Calculated properties

crystal  symmetry  experiment  theory  atomic volume [Å³/atom]
Cu₆Sn₅  #12  Cu6Sn5 (C2/c): volume 17.78 Å³/atom (diffraction)  PBEsol  17.5